Simulation summary

With Tersoff (force field), we obtain for orthorhombic tridymite (silicon(IV) oxide) (space group C222₁) (uniaxially strained by +2.4% along [100]) a V/N of 16.0 Å3/atom. When unstrained SiO2 (C2221) is measured, the volume is 15.08 Å³/atom (diffraction).
With PW91, we obtain for CuRu (space group Pm3̄m) (pressure: 12 GPa) a DOS near EF (about ±0.2 eV) of 1.206 states/eV per atom and an average band velocity magnitude at EF of 3.912 10⁵ m/s.
Calculations on Al₃In₃Zr₂ (space group P4̄m2) with DFT-PBE yield a formation energy of -0.26 eV per atom.
Calculations on AsBrHgZn (space group R3m) with DFT-PBEsol yield a V/N of 26.8 Å3/atom.
Calculations on SSn₂Te (space group P4/mmm) (with the lattice vectors of Ge₂STe) with DFT-PBEsol yield a DOS near EF (about ±0.2 eV) of 0.191 states/eV per atom and an average band velocity magnitude at EF of 5.597 10⁵ m/s.
With MACE-MPA-0 (machine-learned potential), we obtain for Co5Pd (space group P-3m1) (-2.4% uniaxial strain along [1-100]) a V/N of 11.7 Å3/atom.
Calculations on Au (gold) with DFT-r2SCAN yield an elastic tensor component C44 of 26.99 GPa, a Poisson's ratio (Hill) of 0.441, a longitudinal wave velocity of the polycrystalline aggregate of 3.114 km s⁻¹, an aggregate shear-wave velocity VS of 1.012 km s⁻¹ and an elastic-constant Debye temperature TD of 132.0 K. Experimentally, it has a C44 of 40 GPa (single crystal), a Poisson's ratio of 0.43, a longitudinal speed of sound of 3.24 km/s (approximate), a transverse speed of sound of 1.2 km/s (approximate) and a Debye temperature of 175 K (resistivity, electrical conductivity).
With DFT-PBEsol, we obtain for C₃Si₂Sn (space group I4̄m2) (under biaxial strain of +2.4% in the (001) plane) a strain component in the direction normal to (001) of -2.009 %.
Calculations on Al₂BaO₆Zr (space group I4̄2m) with HSE06@PBE yield a calculated direct band gap of 4.791 eV.
With DFT-PBE, we obtain for δ3-molybdenum mononitride (uniaxially strained by +2% along [0001]) a DOS near EF (about ±0.4 eV) of 0.433 states/eV per atom and a uniaxial stress (tension positive) of 11.76 GPa.
With MACE-MPA-0 (machine-learned potential), we obtain for GaN₄Sc₂Y (space group P4mm) a V/N of 12.3 Å3/atom.
Calculations on Au3In4Sn2 (space group P-3m1) with SCAN yield a V/N of 23.3 Å3/atom.